{"compound": "Ag2GeS3", "space_group": "Cmc21", "measured": "volume 22.06 Å³/atom (diffraction)", "method": "HSEsol", "average volume per atom [Å3/atom]": 21.7}
{"compound": "ErFeO3 orthoferrite", "measured": "volume 11.15 Å³/atom (diffraction)", "method": "HSE06+D3", "average volume per atom [Å3/atom]": 10.8}
{"compound": "cubic Mg2Si", "measured": "volume 21.34 Å³/atom (diffraction)", "method": "r2SCAN+D4", "average volume per atom [Å3/atom]": 21.0}
{"compound": "chalcopyrite AgGaS2", "measured": "volume 21.15 Å³/atom (diffraction)", "method": "PBE", "average volume per atom [Å3/atom]": 22.2}
{"compound": "K2ZnSn2Se6", "space_group": "P4/ncc, No. 130", "measured": "volume 29.55 Å³/atom (293 K, diffraction)", "method": "LAK", "average volume per atom [Å3/atom]": 31.5}
{"compound": "Rb5Li6B11O22", "space_group": "C2, No. 5", "measured": "volume 12.34 Å³/atom (153 K, diffraction)", "method": "r2SCAN+rVV10", "average volume per atom [Å3/atom]": 12.1}
{"compound": "spinel CoCr2O4", "space_group": "Fd-3m", "measured": "volume 10.34 Å³/atom (diffraction)", "method": "optB88-vdW", "average volume per atom [Å3/atom]": 10.3}
{"compound": "CuSCN", "space_group": "Pbca", "measured": "volume 16.53 Å³/atom (diffraction)", "method": "r2SCAN+rVV10", "average volume per atom [Å3/atom]": 15.8}
{"compound": "B1 CaTe", "measured": "volume 31.93 Å³/atom (diffraction)", "method": "optB88-vdW", "average volume per atom [Å3/atom]": 32.1}
{"compound": "LiV3O8", "space_group": "P21/m, No. 11", "measured": "volume 11.48 Å³/atom (diffraction)", "method": "BEEF-vdW", "average volume per atom [Å3/atom]": 11.9}
{"compound": "rock-salt TiC", "space_group": "Fm-3m", "measured": "volume 10.13 Å³/atom (diffraction)", "method": "revPBE+D3", "average volume per atom [Å3/atom]": 9.7}
{"compound": "monoclinic TaNi3", "measured": "TaNi3 (Pmmn): volume 12.22 Å³/atom (diffraction)", "method": "BEEF-vdW", "average volume per atom [Å3/atom]": 12.5}
{"compound": "chalcopyrite MnGeP2", "method": "r2SCAN+D4", "average volume per atom [Å3/atom]": 20.3}
{"compound": "type-II clathrate Na3Si17", "method": "HSE06", "average volume per atom [Å3/atom]": 19.9}
{"compound": "orthorhombic Ru2Si3", "measured": "volume 13.45 Å³/atom (diffraction)", "method": "LDA", "average volume per atom [Å3/atom]": 13.4}
{"compound": "titanite-type CaSi2O5", "space_group": "C2/c, No. 15", "measured": "volume 10.00 Å³/atom (diffraction)", "method": "BEEF-vdW", "average volume per atom [Å3/atom]": 10.4}
{"compound": "RbInS2", "space_group": "C2/c, No. 15", "measured": "volume 29.33 Å³/atom (diffraction)", "method": "PBEsol", "average volume per atom [Å3/atom]": 29.3}
{"compound": "NaAlGe", "space_group": "P4/nmm, No. 129", "measured": "volume 21.46 Å³/atom (diffraction)", "method": "B3LYP", "average volume per atom [Å3/atom]": 21.9}
{"compound": "alpha-MoO3", "space_group": "Pnma, No. 62", "measured": "volume 12.69 Å³/atom (diffraction)", "method": "r2SCANh", "average volume per atom [Å3/atom]": 13.0}
{"compound": "defect chalcopyrite HgIn2Te4", "space_group": "I-4", "measured": "volume 33.81 Å³/atom (diffraction)", "method": "r2SCAN+rVV10", "average volume per atom [Å3/atom]": 35.1}
{"compound": "monoclinic Ga2Se3", "measured": "volume 24.56 Å³/atom (diffraction)", "method": "OFR2", "average volume per atom [Å3/atom]": 24.5}
{"compound": "FeGe(OH)6", "space_group": "P1, No. 1", "method": "rev-vdW-DF2", "average volume per atom [Å3/atom]": 7.6}
{"compound": "Heusler Ru2MnGa", "space_group": "Fm-3m, No. 225", "method": "HSE06+D3", "average volume per atom [Å3/atom]": 12.9}
{"compound": "C15 GdFe2", "method": "rev-vdW-DF2", "average volume per atom [Å3/atom]": 15.7}